Calculated properties

cubic perovskite PbBaO3 by PBEsol -> volume 15.8 Å³/atom; vs experiment: PbBaO3 (C2/m): volume = 15.47 Å³/atom (diffraction)
In2PI in P-6m2, no. 187, at 2 GPa by LDA -> volume 29.9 Å³/atom
ScGaO3 in R3c by LDA -> volume 10.4 Å³/atom
RuAg in P-6m2, no. 187 by MACE-MPA-0 (machine-learned potential) -> volume 15.7 Å³/atom
ordered Mg0.75Zn0.25O in P4/mmm, no. 123, at 20 GPa by rigid-ion Morse (force field) -> volume 8.6 Å³/atom
FeCo in Pm-3m, no. 221 by r²SCAN -> volume 11.4 Å³/atom; vs experiment: volume = 11.66 Å³/atom (diffraction)
NiCo5 in P2/m, no. 10 by EAM (force field) -> volume 11.6 Å³/atom
TiZrPb2O6 in P4mm, no. 99 by r²SCAN -> volume 13.7 Å³/atom
ZrMo5N6 in C2/m, +1% biaxial strain in the (010) plane by PBEsol -> volume 10.3 Å³/atom
GaAl3N4 in P-43m by r²SCAN -> volume 10.7 Å³/atom
ordered Sc0.5In0.5N in Pmn2_1, no. 31, +1.6% uniaxial strain along [001] by r²SCAN+D3(BJ) -> volume 14.9 Å³/atom
Al3LuLa2O9 in Cmmm, no. 65 by r²SCAN -> volume 10.5 Å³/atom
SnGeSi in Pmm2, no. 25, +0.75% uniaxial strain along [001] by GFN1-xTB (tight binding) -> volume 26.0 Å³/atom
TaP in I4_1md, no. 109 by PBEsol -> volume 15.4 Å³/atom
TiZrMgO5 in Amm2, no. 38 by SCAN -> volume 12.4 Å³/atom
Al3Ag in C2/m, no. 12, +0.8% biaxial strain in the (001) plane by SevenNet-l3i5 (machine-learned potential) -> volume 16.9 Å³/atom
CdBa in Pm-3m, no. 221 by PBE -> volume 38.8 Å³/atom
ordered Sn0.5Ge0.1Si0.4 in Imm2, no. 44, -3% biaxial strain in the (001) plane by PET-OMat-S (machine-learned potential) -> volume 27.2 Å³/atom
Nb2TiCN2 in P3m1, no. 156, -1.2% uniaxial strain along [11-20] by r²SCAN -> volume 10.5 Å³/atom
ZnSn2CdO4 in Imm2, no. 44, at 3 GPa by rev-vdW-DF2 -> volume 15.6 Å³/atom
ordered Sn0.375Si0.625 in C2/c, no. 15, -3.6% uniaxial strain along [100] by PBE -> volume 25.2 Å³/atom
TiPbTe3 in R3m, no. 160 by LDA -> volume 28.5 Å³/atom
ordered MoSi0.5Ge1.5 in Pm, no. 6 by r²SCAN -> volume 15.3 Å³/atom
GaCoCr2 in Fm-3m, no. 225, at 3 GPa by PBE -> volume 12.7 Å³/atom
InSn3Ni3 in Cm, no. 8 by SevenNet-0 (machine-learned potential) -> volume 18.3 Å³/atom
AlGa3N2As2 in Cmm2, no. 35 by PBEsol -> volume 16.2 Å³/atom
B4Ge in R-3m by PBEsol -> volume 9.5 Å³/atom
SbAgSn2In2 in P-6m2, no. 187 by PET-OMat-S (machine-learned potential) -> volume 26.3 Å³/atom
Sc2MgN2F2 in F-43m, no. 216 by PBE -> volume 13.5 Å³/atom
h-BN in P6_3/mmc, no. 194, -1.6% uniaxial strain along [1-100] by LDA -> volume 8.7 Å³/atom; vs experiment: unstrained BN (P63/mmc): volume = 9.04 Å³/atom (diffraction)
TaMoN in P4/nmm by MACE-MPA-0 (machine-learned potential) -> volume 12.2 Å³/atom; vs experiment: volume = 12.34 Å³/atom (diffraction)
WSiC2 in R3m, no. 160 by MACE-MPA-0 (machine-learned potential) -> volume 11.5 Å³/atom